crystal & space group & case & theory & remark & result & observed \\
\hline
Ti3Se4 & C2/m & +1.5% uniaxial strain along [001], other dimensions held & PBEsol & - & calculated E$_{g}$ 0.00 eV & unstrained Ti3Se4 (C2/m): band gap = 0 eV (metallic, no gap) \\
Cu$_{3}$AgSn$_{2}$S$_{4}$Se$_{2}$ & P1, no. 1 & - & r2SCAN & doubtful: the gap is so narrow that the bands may be crossed or inverted & calculated E$_{g}$ 0.02 eV & - \\
Rb2PdH6 & Fm-3m & -0.5% biaxial strain in the (001) plane & LDA+SOC & doubtful & electron band mass 0.68 m_0 & - \\
Mg$_{2}$Sc$_{2}$Pd$_{3}$Pt$_{9}$ & I4/mmm, no. 139 & - & HISS & - & calculated E$_{g}$ 0.00 eV & - \\
TaMo$_{2}$Si$_{3}$C$_{6}$ & P3m1, no. 156 & - & PBEsol & - & volume per atom 11.7 Å³ per atom & - \\
LuSeO$_{3}$F & P$\bar{1}$, no. 2 & under biaxial strain of -0.5% in the (001) plane & PBEsol & - & electron band mass 1.71 m_0 & - \\
Zr$_{2}$GeAsTe$_{2}$ & P$\bar{4}$m2, no. 115 & - & r2SCAN+D3(BJ) & - & lattice parameter a 3.896 Å; lattice parameter c 8.597 Å; crystallographic density D$_{x}$ 7.448 g/cc; average nearest-neighbor distance 2.862 Å & - \\
AuRhSe$_{2}$ & P6$_{3}$/mmc, no. 194 & - & PBEsol & doubtful: the gap is so narrow that the bands may be crossed or inverted & calculated E$_{g}$ 0.04 eV & - \\
C$_{7}$H$_{8}$N$_{4}$O & P2$_{1}$, no. 4 & - & rVV10 & - & ΔH$_{f}$ -0.19 eV/atom & - \\
CrMo$_{3}$ & Fm$\bar{3}$m, no. 225 & under an applied pressure of 5 GPa & revTPSS & doubtful & ⟨v$_{F}$⟩ 3.644 10⁵ m/s & - \\
SnO & Cmce, no. 64 & - & GLLB-SC & doubtful & harmonic average of the effective mass of holes over crystal directions 0.829 m_0 & - \\
simple hexagonal Ge & - & - & HSE06 & - & density of states N(E) averaged over approximately E$_{F}$ ± 0.2 eV 0.358 states/eV per atom; ⟨v$_{F}$⟩ 16.87 10⁵ m/s & - \\
Li$_{7}$Mg$_{5}$Ni$_{4}$Ag$_{2}$ & Cm, no. 8 & - & PBEsol & - & volume per atom 14.8 Å³ per atom & - \\
BaMnNiP2 & I-4m2 & - & PBEsol & - & density of states N(E) averaged over approximately E$_{F}$ ± 0.2 eV 0.519 states/eV per atom & - \\
ZrSi$_{2}$GeO$_{8}$ & Cm, no. 8 & - & r2SCAN & - & crystallographic density D$_{x}$ 4.614 g/cc; average nearest-neighbor distance 1.803 Å; lattice parameter a 9.713 Å; unit-cell parameter b 3.689 Å; lattice parameter c 7.437 Å; interaxial angle β in the conventional cell 110.0 degrees & - \\
CaVI$_{4}$ & P2/m, no. 10 & - & rev-vdW-DF2 & - & Hill-averaged shear modulus G$_{H}$ 9.56 GPa; Young's modulus E in the Hill approximation 24.10 GPa; largest local magnetic moment (spin contribution) 2.612 Bohr magnetons; Poisson's ratio (Hill) 0.260 & - \\
HfCuGe & P6$_{3}$/mmc, no. 194 & - & rVV10 & - & density of states N(E) averaged over approximately E$_{F}$ ± 0.2 eV 0.353 states/eV per atom & - \\
Zn$_{2}$Si$_{2}$P$_{3}$Sb & C2, no. 5 & - & TASK & - & calculated lowest direct bandgap 1.658 eV & - \\
Ni$_{6}$In$_{2}$BiSb & P$\bar{6}$m2, no. 187 & - & MACE-MPA-0 (machine-learned potential) & - & incompressibility 107 GPa & - \\
NaNCO & R3m & -2.4% biaxial strain in the (0001) plane & SevenNet-0 (machine-learned potential) & - & volume per atom 14.2 Å³ per atom & unstrained NaNCO (R3m): volume = 13.93 Å³/atom (diffraction) \\
CrInTe$_{4}$ & P2/m, no. 10 & under uniaxial strain of -4.5% in the [010] direction & PBEsol+DMFT & - & largest lasting magnetic moment of any d shell in the paramagnetic regime 2.923 Bohr magnetons; max. d-shell μ$_{inst}$ 3.227 Bohr magnetons & - \\
Cu$_{2}$CdSiSe$_{2}$Te$_{2}$ & C2, no. 5 & under uniaxial strain of -3% in the [001] direction & HSE06 & - & distance from tellurium to the furthest atom in its first coordination sphere 2.818 Å; ⟨ε$_{⊥}$⟩ 1.169 % & - \\
In2AlGaP2As2 & Ima2 & - & PBEsol & - & total-energy difference E − E(ordered P2) 6.262 meV per atom & - \\
AgCu2In4 & R-3m & - & HISS & - & density of states N(E) averaged over approximately E$_{F}$ ± 0.2 eV 0.313 states/eV per atom & - \\
Co$_{3}$Ga & Pm$\bar{3}$m, no. 221 & under biaxial strain of +1% in the (001) plane & PBEsol+DMFT & - & largest lasting magnetic moment of any d shell in the paramagnetic regime 0.766 Bohr magnetons; max. d-shell μ$_{inst}$ 1.570 Bohr magnetons; quasiparticle mass renormalization 2.277 & - \\
MgVGaO4 & Imma & - & PBEsol & - & R(589 nm) 11.97 %; real refractive index (589 nm) 2.044; absorption index k at 589 nm 0.148; real refractive index (193 nm) 2.206; absorption index k at 193 nm 1.073 & - \\
LuBiO4 & P21/c & +1% uniaxial strain along [001], other dimensions held & PBE0 & - & calculated lowest direct bandgap 3.122 eV & - \\
NaTbSe2 & R-3m & - & HSE06 & - & total magnetic moment per atom 1.50 μB/atom & - \\
BaCa$_{2}$Al$_{2}$Ga$_{2}$ & R$\bar{3}$m, no. 166 & - & r2SCAN & - & density of states N(E) averaged over approximately E$_{F}$ ± 0.2 eV 0.467 states/eV per atom & - \\
ilmenite-type LiNbO$_{3}$ & R$\bar{3}$, no. 148 & under uniaxial strain of +2.25% in the [1$\bar{1}$00] direction & mBEEF & doubtful & harmonic average of the effective mass of holes over crystal directions 1.930 m_0 & - \\
LaTi$_{2}$B$_{2}$ & I4/mmm, no. 139 & - & LDA & - & volume per atom 15.6 Å³ per atom & - \\
Au$_{5}$Pd$_{2}$Zn & I4/mmm, no. 139 & - & HSE06 & - & calculated E$_{g}$ 0.00 eV & - \\